Simulation summary

[r2SCAN] Ti4FeC2N3 in R3m: DOS within ~0.2 eV of EF = 0.183 states/eV per atom
[r2SCAN] gamma-Ti3O5, -2.4% uniaxial strain along [100]: average volume per atom = 10.5 Å³ per atom [observed: unstrained Ti3O5 (C2/c): volume = 10.68 Å³/atom (300 K, diffraction)]
[rev-vdW-DF2] Ta2ZrS2Se4 in P3m1: average volume per atom = 22.7 Å³ per atom
[PET-MAD-S 1.6 (machine-learned potential)] Ti3MoAl2 in Cmmm: arithmetic mean of the Voigt and Reuss shear moduli = 57.16 GPa, E_VRH = 148.9 GPa, VRH Poisson's ratio = 0.303, longitudinal wave speed cL in a polycrystal = 6.303 km/s, polycrystalline transverse sound velocity = 3.353 km/s, θD from elastic constants = 442.9 K
[PBEsol] InRhCo2C in P4/mmm, on the lattice of MgRhCo2C: net spin moment = 0.00 μ_B/atom
[DD-r2SCANH] SnZrO3 in Amm2: calculated VBM–CBM gap = 3.36 eV
[PBEsol] Ga5P3As2 in C2: average volume per atom = 21.1 Å³ per atom
[PBEsol] Nb2MoAu2 in I4/mmm: calculated VBM–CBM gap = 0.00 eV